According to PET-OMat-S (machine-learned potential), GaCd2CuTe4 (space group Pmn2_1) has an average volume per atom of 32.0 A^3/atom.

At the LAK level, TiSr4Ba2O8 (space group I4/mmm) shows an average volume per atom of 18.6 A^3/atom.

At the GGA-PBEsol level, TcMnF6 (space group Fm-3m) (FM state) shows an average volume per atom of 16.0 A^3/atom.

According to HSE, MgMoF6 (space group P-31c) (-1.6% biaxial strain in the (0001) plane) has an average volume per atom of 12.9 A^3/atom.

According to r²SCAN, Cd2AlO4 (space group I4/mmm) has an average volume per atom of 11.2 A^3/atom.

At the GGA-PBEsol level, NiPd2PtGe4 (space group Pm) ([001] axis strained uniaxially by +1.5%) shows an average volume per atom of 15.3 A^3/atom.

At the SevenNet-l3i5 (machine-learned potential) level, SrNi2P2 (space group I4/mmm) (+1.2% biaxial strain in the (110) plane) shows an average volume per atom of 17.1 A^3/atom.

At the optB88-vdW level, anatase (TiO2) shows an average volume per atom of 11.6 A^3/atom. When it is measured, the volume is 11.36 Å³/atom (diffraction).

At the HISS level, Cr7Ge (space group Pm-3) (+2% (111) biaxial strain) shows an average volume per atom of 11.4 A^3/atom.

According to GGA-PBEsol, ordered ZnVSe1.5S1.5 (space group Pm) (remark: doubtful: it relaxed to a cell whose proportions differ from the given one's by over 8%) has an average volume per atom of 18.8 A^3/atom.

At the PET-OMat-S (machine-learned potential) level, Pb4Pt4PdNi3 (space group I4mm) shows an average volume per atom of 18.3 A^3/atom.

At the r²SCAN+D4 level, C6FI2N3O6 (space group C2) (under 0.5 GPa pressure) shows an average volume per atom of 15.5 A^3/atom.

According to HSE, Ag7Bi3 (space group C2/m) has an average volume per atom of 21.5 A^3/atom.

At the SCAN level, Pd3Si (space group Pm-3m) shows an average volume per atom of 14.0 A^3/atom.

At the HSE level, AlPt2Ti (space group Fm-3m) shows an average volume per atom of 15.1 A^3/atom.

At the mBEEF level, 4H-Ag ([0001] axis strained uniaxially by -3%) shows an average volume per atom of 17.3 A^3/atom. As measured, unstrained Ag (P63/mmc) has a volume of 18.04 Å³/atom (diffraction).